According to DFT (PBEsol), MgNb₂O₆ [C2/m] has a cell volume per atom of 12.3 A^3/atom. Experiment gives MgNb2O6 (Pbcn) a volume of 11.31 Å³/atom (diffraction). According to r²SCANh, LiSiSe2 [P-1] has a cell volume per atom of 23.2 A^3/atom. At the hybrid DFT (HSE06) level, LaMnO₃ [Pnma] shows a cell volume per atom of 12.3 A^3/atom. As measured, it has a volume of 12.24 Å³/atom (diffraction). At the r²SCAN+rVV10 level, Pd₂RbSb₂ [C2/m] shows a cell volume per atom of 27.7 A^3/atom. At the r²SCAN+rVV10 level, BeCs₂I₄ [P2₁/m] shows a cell volume per atom of 43.0 A^3/atom. According to DFT (r2SCAN), H₂O₂Zn [P2₁2₁2₁] has a cell volume per atom of 10.5 A^3/atom. Measurements on it find a volume of 10.65 Å³/atom (50 K, diffraction). According to r²SCAN+U+rVV10, Cu₂La₂O₅ [Cmcm] has a cell volume per atom of 13.0 A^3/atom. Measurements on Cu2La2O5 (Pbam) find a volume of 12.52 Å³/atom (296 K, diffraction). At the r²SCAN+rVV10 level, Br₁₂Sc₂Sn₃ [R3c] shows a cell volume per atom of 29.9 A^3/atom. According to DFT (r2SCAN), Al₂Ca₂Ge₂Te [P6₃mc] has a cell volume per atom of 24.5 A^3/atom. At the DFT (r2SCAN) level, O₆SnTa₂ [P2₁/m] shows a cell volume per atom of 15.1 A^3/atom. When O6SnTa2 (Cc) is measured, the volume is 12.85 Å³/atom (diffraction). According to DFT (r2SCAN), As₂O₁₃Zr₄ [C2] has a cell volume per atom of 15.4 A^3/atom. According to DFT (r2SCAN), O₇TeZn₄ [F4̄3m] has a cell volume per atom of 13.1 A^3/atom. At the r²SCAN+rVV10 level, Li3BiZn2O6 [P3112] shows a cell volume per atom of 9.9 A^3/atom. At the r²SCAN+rVV10 level, Ag₂Cl₄HfI₂ [P2/c] shows a cell volume per atom of 29.3 A^3/atom. According to r²SCAN+rVV10, GeLi₂Se₄Zn [I4̄] has a cell volume per atom of 23.0 A^3/atom. Experimentally, GeLi2Se4Zn (Pc) has a volume of 23.15 Å³/atom (296 K, diffraction). According to DFT (r2SCAN), AlGeNdO₆Sr [C2/c] has a cell volume per atom of 10.8 A^3/atom.